Calculated properties

HISS+SOC predicts that monoclinic Na₂SiN₂ in C2/m, No. 12 (lattice parameters set to Na₂CN₂ values) has a theoretical band gap Eg of 3.08 eV. DFT-PBEsol predicts that trigonal BaRhO₆I in P312, No. 149 ([112̄0], [0001] shear strain component = +4.5%) has a static relative permittivity of 11.5. DFT-r2SCAN predicts that monoclinic Zn₂BN₂Cl in C2/c, No. 15 has a directionally averaged hole effective mass (harmonic mean) of 1.145 mₑ. DFT-r2SCAN predicts that hexagonal RbCd₅ in P6/mmm, No. 191 has a density of 6.545 g/cc, an average distance from each atom to its closest neighbor of 3.109 Å, an a of 6.301 Å, a c of 4.778 Å and an avg. 1NN shell distance (Cd site) of 3.052 Å. EAM (force field) gives orthorhombic Co₄Pt in Immm, No. 71 (lattice parameters set to Co₄Ni values) a frequency of the lowest Γ-point optical mode (negative values denote imaginary frequencies) of 72.80 cm⁻¹. SevenNet-0 (machine-learned potential) predicts that cubic Ba₃AlO in Pm3̄m, No. 221 has an isotropic aggregate VP of 3.537 km/s, a transverse wave speed cT in a polycrystalline solid of 1.789 km/s and a θD from elastic constants of 184.0 K. DFT-PBEsol predicts that orthorhombic barium cuprate (BaCuO₂) in Cmmm, No. 65 has a volume per atom of 14.7 Å3/atom. mBEEF gives tetragonal Li₂PbGeS₄ in I4̄2m, No. 121 (remark: doubtful: it relaxed to a cell whose proportions differ from the given one's by over 8%) a volume per atom of 21.3 Å3/atom. DFT-r2SCAN gives Sc2Rh3In2 in R-3m a formation energy per atom of -0.83 eV per atom. PET-OMat-S (machine-learned potential) gives CuHf2P3 in P-4m2 a compression modulus of 122 GPa. GFN1-xTB (tight binding) gives cubic titanium carbide (-0.75% uniaxial deformation along [001]) an elastic strain energy of 0.620 meV/atom and a stress along the uniaxial loading direction (positive for tension) of -2.807 GPa. PET-OMat-S (machine-learned potential) predicts that beta-Sn in I41/amd has a volume per atom of 28.5 Å3/atom. Experimentally, Sn (I41/amd) has a volume of 27.05 Å³/atom (diffraction).